DFT results

When cubic Cs2CdPbBr6 (Fm-3m) is calculated with PET-OMat-S (machine-learned potential), the volume is 39.1 Å³/atom. When hexagonal WN (tungsten mononitride) (P63/mmc) (-4.5% biaxial strain in the (0001) plane) is calculated with PET-OMat-S (machine-learned potential), the volume is 9.6 Å³/atom. Measurements on unstrained WN (P-6m2) find a volume of 10.23 Å³/atom (diffraction). We ran GGA-PBEsol on tetragonal Hf2SnO6 (I4/mmm) (at 4 GPa) and found that its volume is 10.5 Å³/atom. When monoclinic LiCuAg6O4 (C2) (+2% biaxial strain in the (010) plane) is calculated with MACE-MPA-0+D3(BJ) (machine-learned potential), the volume is 14.2 Å³/atom. We ran r2SCAN+D3(BJ) on BiSbSeTe2 (Cm) (-1.6% uniaxial strain along [100]) and found that its volume is 31.8 Å³/atom. When trigonal NbAl5 (P-3m1) is calculated with PET-MAD-S 1.6 (machine-learned potential), the volume is 16.4 Å³/atom. When Pb2CrSe2Te (P3m1) is calculated with MACE-MPA-0 (machine-learned potential) (remark: doubtful: it relaxed to a cell whose proportions differ from the given one's by over 8%), the volume is 27.3 Å³/atom. When SnSi5C6 (P3m1) (+2.4% biaxial strain in the (0001) plane) is calculated with MACE-MPA-0 (machine-learned potential), the volume is 11.9 Å³/atom. When tetragonal InGa2PSb2 (I-4m2) is calculated with GGA-PBE, the volume is 28.7 Å³/atom. We ran CHGNet 0.3.0 (machine-learned potential) on orthorhombic FeSbO4 (iron(III) antimonate) (F222) (+0.8% biaxial strain in the (100) plane) and found that its volume is 13.2 Å³/atom. When orthorhombic PbSi2N4 (Imma) is calculated with GGA-PBEsol, the volume is 10.5 Å³/atom. We ran MACE-MPA-0 (machine-learned potential) on tetragonal Hf2WSiO8 (I-4m2) and found that its volume is 12.1 Å³/atom. We ran SevenNet-l3i5 (machine-learned potential) on trigonal CdZnTe2 (P3m1) and found that its volume is 33.0 Å³/atom. We ran CHGNet 0.3.0+D3(BJ) (machine-learned potential) on tetragonal Hf2ZrTiO8 (I-4) (+1.2% biaxial strain in the (100) plane) and found that its volume is 11.1 Å³/atom. We ran GGA-PBEsol on tetragonal Ni6GaAl (P4/mmm) (-3% biaxial strain in the (001) plane) and found that its volume is 10.7 Å³/atom. We ran GGA-PBEsol on monoclinic LiVO3 (C2/c) (-1.5% uniaxial strain along [001]) and found that its volume is 11.5 Å³/atom.